DFT results

Compound  Space group  expt.  Method  ΔHf [eV atom⁻¹]
monoclinic Co₂Y₁₃  C2/m  -  r2SCAN meta-GGA  0.0
rhombohedral TeS₂  R3̄m  -  HSE06+D3  0.1
monoclinic Sc₆N₅  C2/m  -  r²SCAN+rVV10  -2.1
tetragonal Zn₄Mg₈Pr  I4/mmm  -  r2SCAN meta-GGA  -0.2
half-Heusler PbAuY  -  -  r2SCAN meta-GGA  -0.8
Sr2Pd3In  R-3m  -  r2SCAN meta-GGA  -0.7
lautite (CuAsS)  Pnma  formation enthalpy = -64.11 kJ/mol, or -0.2215 eV/atom (298 K, EMF with Cu+ solid electrolyte)  r2SCAN meta-GGA  -0.2
tetragonal ZnAu₅Sr  I4̄m2  -  r2SCAN meta-GGA  -0.5
tetragonal Ni₄Ca₃B₄N₃  I4/mmm  -  r2SCAN meta-GGA  -0.9
tetragonal AlAu₃Cu₄  P4/mmm  -  r2SCAN meta-GGA  -0.1
Cs3Ag3Bi2  R-3m  -  r2SCAN meta-GGA  -0.3
cubic Sn₈PdSr₇F₄₈  Fm3̄m  -  r²SCAN0  -3.3
cubic Pd₁₂Mo  Im3̄  -  r2SCAN meta-GGA  0.0
CaAl4O7  C2/c  formation enthalpy = -950.7 kcal/mol (298 K)  HSE06 hybrid DFT  -3.2
orthorhombic PtRh₂  Pnma  -  r2SCAN meta-GGA  0.0
Ir2ZnSi  Fm-3m  -  r2SCAN meta-GGA  -0.4
rhombohedral ScBi₃O₆  R3̄  -  r²SCANh  -1.8
tetragonal Al₂CuAgSe₄  I4̄  -  r2SCAN meta-GGA  -0.7
Ca4RhZn  F-43m  -  r2SCAN meta-GGA  -0.2
monoclinic Pd₃CaGe₂  C2/m  -  r2SCAN meta-GGA  -0.7
monoclinic Mo₁₆Y₁₅PrO₄₈  Cm  -  r²SCAN+U  -3.0
monoclinic In₇YSb₂₄S₄₈  Cm  -  HSE06+D3  -0.3
orthorhombic MoTbB₄  Pbam  -  HSE06 hybrid DFT  -0.7
orthorhombic Ge₂AsTe₃  Immm  -  r²SCAN+rVV10  0.1